DFT results

| Compound | Symmetry | Case | Theory | Remark | Result | experiment |
|---|---|---|---|---|---|---|
| trigonal ordered InSe0.75S0.25 | P3m1 | - | rev-vdW-DF2 | - | energy of formation -0.5 eV per atom | - |
| cubic CrInCs2Br6 | Fm-3m | - | HSE | not the ground state | volume 36 Å³ per atom | - |
| monoclinic NbAgO3 | C2/m | - | r²SCAN | - | volume 14 Å³ per atom | NbAgO3 (Pbcm): volume = 12.15 Å³/atom (292 K, diffraction) |
| Sr4CdS5 | I4/m | - | GGA-PBEsol | - | energy of formation -1.8 eV per atom | - |
| BaIrSiO6 | P312 | - | PBEsol+SOC | - | density of states within about 0.2 eV of the Fermi level 0.459 states/eV per atom; largest spin moment on one atom 0.539 μB; largest orbital moment on one atom, in size 0.123 μB | - |
| SC16 GaAs | - | - | rMS-RPBEl | doubtful: it includes the strain energy of another functional's geometry | energy of formation -0.2 eV per atom | GaAs (F-43m): formation enthalpy = -17 kcal/mol (298 K) |
| monoclinic Ag3RbS2 | C2/m | - | SCAN | - | calculated band gap 0.6 eV | - |
| rhombohedral Mo3Te4 | R-3 | under biaxial strain of +1.6% in the (11-20) plane | r2SCAN0 | - | volume 26 Å³ per atom | unstrained Mo3Te4 (R-3): volume = 24.94 Å³/atom (293 K, diffraction) |
| orthorhombic BiBa2KO5 | Immm | under biaxial strain of -1% in the (010) plane | HSE | - | mean electron mass 0.67 electron masses | - |
| MnRh2Ga | Fm-3m | spins parallel | GGA-PBEsol | - | net moment 1.0 μB per atom | - |
| Ga2Te5 | I4/m | +1% uniaxial strain along [100] | r²SCAN | - | energy relative to the unstrained cell 0.293 meV/atom; uniaxial stress, positive in tension 0.365 GPa | - |
| orthorhombic Cd2MgSSe2 | Cmc21 | - | r²SCAN | - | hole mass (harmonic mean over directions) 0.475 m_e | - |
| tetragonal VLaSrO4 | I4mm | - | r²SCAN | - | density of states within about 0.4 eV of the Fermi level 0.229 states/eV per atom; spin polarisation near the Fermi level 98.88 %; largest spin moment on one atom 1.544 μB | - |
| trigonal Al3Ni5 | P3m1 | FM | optPBE-vdW | - | net moment 0.2 μB per atom | - |
| L12 Co3Ta | Pm-3m | strained +0.75% in shear between [001] and [110] | rSCAN | - | density of states within about 0.2 eV of the Fermi level 0.734 states/eV per atom; mean Fermi velocity 2.919 10⁵ m/s; energy relative to the unstrained cell 0.252 meV/atom; shear stress 1.407 GPa | - |
| trigonal In2Pd2AgNi | P3m1 | same cell size and shape as NiAgCu2In2 | r²SCAN | - | bulk modulus 182 GPa | - |
| monoclinic Mn2BeMgTe4 | Cm | - | r2SCAN50 | - | calculated band gap 4.9 eV | - |
| monoclinic CCl3F3Si | C2/m | external pressure of 1.5 GPa | PET-MAD-S 1.6+D3(BJ) (machine-learned potential) | without LO-TO splitting | top optical phonon 1145 cm⁻¹ | - |
| monoclinic NiAgPt2Si4 | Pm | under biaxial strain of -1.5% in the (001) plane | MACE-MPA-0 (machine-learned potential) | - | volume 15 Å³ per atom | - |
| rhombohedral InTlF6 | R-3 | same cell size and shape as TlGaF6 | WC | - | mean electron mass 0.48 electron masses | - |
| Cd2Zn3S3Se2 | R-3m | - | MACE-MPA-0 (machine-learned potential) | - | volume 19 Å³ per atom | - |
| monoclinic Pt2TiSSe5 | Cm | - | HSE06+D3 | - | density 7.469 g/cm³; mean distance to the nearest neighbour 2.453 Å; lattice constant a 18.29 Å; lattice constant b 3.613 Å; lattice constant c 5.821 Å; β of the conventional cell 91.01 ° | - |
| rhombohedral SbGaCl6 | R-3 | - | SevenNet-0 (machine-learned potential) | without LO-TO splitting | top optical phonon 290 cm⁻¹ | - |
| cubic ZrSi3 | Pm-3m | - | GGA-PBEsol | - | density 4.730 g/cm³; mean distance to the nearest neighbour 2.793 Å; lattice constant a 3.949 Å; mean distance from the Zr site to its 12 nearest neighbours 2.793 Å | - |